Calculated properties

Q: What does DFT (PBEsol) give for wurtzite-derived zinc silicon nitride (+1.5% strain applied along the [100] axis)?
A: The hole eff. mass (directional harmonic avg.) is 1.150 m_e, the E_strained − E_unstrained is 2.189 meV atom⁻¹ and the axial stress under uniaxial loading (tensile positive) is 4.680 GPa.

Q: What does PET-OMat-S (machine-learned potential) give for PtNiGeSi (space group Pm, #6)?
A: The B0 is 152 GPa.

Q: What does DFT (PBEsol) give for lanthanum scandium oxide (space group P-3m1, #164)?
A: The hole eff. mass (directional harmonic avg.) is 3.497 m_e.

Q: What does GFN1-xTB (tight binding) give for carborundum (space group I-4m2, #119) ((001)-plane biaxial strain: -2%)?
A: The D(E) averaged from about 0.2 eV below to about 0.2 eV above EF is 0.287 states/eV per atom, the E_strained − E_unstrained is 3.568 meV atom⁻¹ and the average of the two in-plane principal stresses (tension taken as positive) is -2.933 GPa.

Task: estimate the DFT (PBEsol) result for thortveitite-type magnesium diarsenate (+1.6% strain applied along the [100] axis).
Answer: relative permittivity εr (electronic contribution, averaged over directions) 3.247 and direction-averaged n(0) 1.802

Task: estimate the DFT (PBE) result for chalcopyrite copper aluminium disulphide (space group I-42d, #122).
Answer: E_f -0.87 eV per atom

Q: What does DFT (r2SCAN) give for yttrium chromium iron oxide (Y2CrFeO6) (space group P21/c, #14)?
A: The net spin moment is 0.20 μB per atom.

Q: What does DFT (PBE) give for SnSi2C3 (space group Cm) (+1.5% biaxial strain in the (001) plane, other dimensions held)?
A: The average nearest-neighbor distance is 1.949 Å, the smallest first-neighbour distance of tin is 2.112 Å and the maximum first-shell bond length around tin is 2.181 Å.

Task: estimate the DFT (PBE) result for rhombohedral elemental antimony ((0001)-plane biaxial strain: +1.2%) (remark: doubtful).
Answer: D(E) averaged from about 0.2 eV below to about 0.2 eV above EF 0.059 states/eV per atom

Task: estimate the PW91 result for InB2N3 (space group P3m1, #156) (-3.6% strain applied along the [0001] axis).
Answer: hole eff. mass (directional harmonic avg.) 1.045 m_e, E_strained − E_unstrained 22.53 meV atom⁻¹ and axial stress under uniaxial loading (tensile positive) -23.05 GPa

Q: What does DFT (LDA) give for Cd6ZnS7 (space group I-4m2) (-1% biaxial strain in the (110) plane)?
A: The strain perpendicular to the (110) plane is 1.464 %.

Q: What does AM05 give for ordered Si0.625Ge0.375 (space group P-43m, #215) ((110)-plane biaxial strain: -3%)?
A: The calculated energy band gap is 0.00 eV.

Q: What does LAK give for potassium yttrium zirconium oxide (KYZr2O6) (space group Amm2, #38)?
A: The V/N is 14.4 Å³/atom.

Q: What does DFT (LDA) give for wurtzite cadmium(II) telluride?
A: The calculated energy band gap is 0.36 eV.
When CdTe (P63mc) is measured, the band gap is 1.47 eV (film, UV-Vis absorption).

Q: What does DFT (PBE) give for hafnium tungsten oxide (HfWO5) (space group I4mm, #107) (external pressure of 6 GPa)?
A: The unit-cell edge length a is 5.298 Å, the c lattice constant is 9.322 Å, the density is 5.614 g cm⁻³ and the average nearest-neighbor distance is 1.856 Å.

Q: What does DFT (PBEsol) give for ordered In0.25Ga0.25Al0.5N (space group Cm, #8) ((001)-plane biaxial strain: +1%)?
A: The electron band mass is 0.19 m_e.

Q: What does DFT (r2SCAN) give for Si2N2O (space group Cmc21) (-2% biaxial strain in the (010) plane)?
A: The frequency of the lowest Γ-point optical mode (negative values denote imaginary frequencies) is 197.8 1/cm.

Task: estimate the DFT (r2SCAN) result for SrCoB3O7 (space group Cmme, #67).
Answer: net spin moment 0.00 μB per atom

Task: estimate the CHGNet 0.3.0 (machine-learned potential) result for cubic strontium titanium trioxide (shear strain of +2.25% between the [110] and [001] directions).
Answer: frequency of the lowest Γ-point optical mode (negative values denote imaginary frequencies) -82.12 1/cm

Task: estimate the DFT (PBEsol) result for the Nb-Mo compound NbMo (space group Pm-3m, #221).
Answer: D(E) averaged from about 0.2 eV below to about 0.2 eV above EF 0.579 states/eV per atom, mean carrier speed at the Fermi energy 8.540 10⁵ m/s and energy per atom referenced to the Cmm2 structure -59.18 meV atom⁻¹

Q: What does HSE06@PBE give for a freestanding sheet of ordered Bi2Se0.5Te2.5 (uniaxial strain εyy = +1.2%, y in-plane and ⊥ shortest lattice vector)?
A: The calculated smallest direct gap is 1.697 eV.

Task: estimate the HSEsol result for monoclinic MnSb2S4 ((001)-plane biaxial strain: +0.75%).
Answer: net spin moment 0.71 μB per atom

Q: What does HSE06@PBE give for rutile-type silicon(IV) oxide (-1.2% strain applied along the [110] axis)?
A: The calculated smallest direct gap is 7.263 eV.
In experiments on unstrained SiO2 (P42/mnm), the optical gap is 8.75 eV (single crystal, 290 K, optical absorption threshold).

Q: What does PET-MAD-S 1.6 (machine-learned potential) give for SrPbZrTiO6 (space group Pmm2, #25) (+3% axial strain along [001] at fixed cross-section)?
A: The E_strained − E_unstrained is 4.677 meV atom⁻¹ and the axial stress under uniaxial loading (tensile positive) is 3.290 GPa.

Q: What does DFT (PBEsol) give for TaSi7C8 (space group R3m, #160) (remark: doubtful: it includes the strain energy of another functional's geometry)?
A: The E_f is -0.13 eV per atom.

Q: What does PET-MAD-S 1.6 (machine-learned potential) give for divanadium trioxide (space group R-3m, #166) ((0001)-plane biaxial strain: -1.6%)?
A: The E_strained − E_unstrained is 9.920 meV atom⁻¹ and the average of the two in-plane principal stresses (tension taken as positive) is -5.329 GPa.

Q: What does DFT (PBE) give for scandium copper indium oxide (ScCu2InO4) (space group P-3m1, #164) (+2% strain applied along the [1-100] axis)?
A: The electron band mass is 0.49 m_e.

Task: estimate the MACE-MPA-0 (machine-learned potential) result for bismuth oxyselenide (space group I4/mmm, #139).
Answer: C44 4.05 GPa

Q: What does DFT (PBE) give for barium titanium tungsten oxide (Ba2TiWO6) (space group P4/mmm, #123)?
A: The V/N is 13.3 Å³/atom.

Task: estimate the DFT (r2SCAN) result for VFe8Zn3O16 (space group P-4m2).
Answer: largest local spin magnetic moment μ_spin 4.110 μB

Q: What does revPBE give for normal spinel magnesium gallium oxide ((001)-plane biaxial strain: +4.5%)?
A: The E_strained − E_unstrained is 21.23 meV atom⁻¹ and the average of the two in-plane principal stresses (tension taken as positive) is 6.453 GPa.

Task: estimate the PBEsol+D3(BJ)+SOC result for ordered ZnS0.5Se0.5 (space group P3m1, #156) ((0001)-plane biaxial strain: +4.5%).
Answer: calculated smallest direct gap 1.163 eV